DFT results

SevenNet-0 (machine-learned potential) gives LaYO<sub>3</sub> (P3m1) a mean atomic volume of 15.3 Å³/atom.
optB88-vdW gives In substituting for Ge (site 6 of 6) in Sn2Ge3 (Cm) (1 in 18) a mean density of states in a window of roughly ±0.4 eV centred on E<sub>F</sub> of 0.137 states/eV per atom.
GGA-PBE predicts that a (11-20)-oriented NiFe surface (P-6m2) (7.4 Å film) has a work function Φ of 4.26 eV.
GGA-PBEsol gives the (100) surface of NiZnAl4 (I422) (15.1 Å film) a mean density of states in a window of roughly ±0.2 eV centred on E<sub>F</sub> of 0.385 states/eV per atom.
MACE-MPA-0+D3(BJ) (machine-learned potential) predicts that Mo<sub>3</sub>SSe<sub>3</sub>Te<sub>2</sub> (Cm) (remark: without LO-TO splitting) has an ω<sub>max</sub>(Γ) of 370 cm^-1.
PBE+D3(BJ) gives Hg<sub>2</sub>AlIn<sub>3</sub>Te<sub>8</sub> (C2) (remark: doubtful: it includes the strain energy of another functional's geometry) an E<sub>form</sub> of -0.25 eV/atom.
GGA-PBE gives the (111) surface of pyrite-type MgTe2 (Pa-3) (8.2 Å film) a γ<sub>surf</sub> of 0.52 J/m^2.
r²SCAN gives a neutral As vacancy in InGaNAs (P3m1) (36-atom cell) a mean density of states in a window of roughly ±0.4 eV centred on E<sub>F</sub> of 0.090 states/eV per atom.
r2SCAN+D3(BJ) predicts that SnSTe (P3m1) has a mean atomic volume of 27.4 Å³/atom.
In experiments on CaSi (Cmcm), the volume is 24.22 Å³/atom (diffraction). PET-OMat-S (machine-learned potential) gives CrB-type CaSi (Cmcm) a mean atomic volume of 23.8 Å³/atom.
MACE-MPA-0 (machine-learned potential) gives a neutral P vacancy (site 1 of 3) in In6NP5 (P2) (24-atom cell, from the pure elements) a ΔE<sub>f</sub> of 1.78 eV.
DFT-LDA gives an atomically thin sheet of WPBr (R3m) (5 layers) a computed band gap E<sub>g</sub> of 0.00 eV.
PET-OMat-S (machine-learned potential) gives ordered In<sub>0.125</sub>Ga<sub>0.875</sub>Se (P-42m) a mean atomic volume of 24.9 Å³/atom.
DFT-LDA gives a Sb-on-Ge substitution (SbGe) (next to 2 Ge and 2 Si) in ordered Ge<sub>0.4</sub>Si<sub>0.6</sub> (P-1) (1 in 16) (remark: doubtful: it includes the strain energy of another functional's geometry) a substitution energy of 0.87 eV.
Measurements on bulk PbFCl (P4/nmm) find an optical gap of 4.59 eV (single crystal, transmission edge). HSE06@PBE gives the (100) surface plane of matlockite (PbFCl) (P4/nmm) (4.1 Å film) a computed minimum vertical band gap of 4.951 eV.
optB86b-vdW predicts that PbSn<sub>3</sub>O<sub>4</sub> (Amm2) (remark: doubtful: the gap is so narrow that the bands may be inverted) has an average electron effective mass of 0.26 m_0.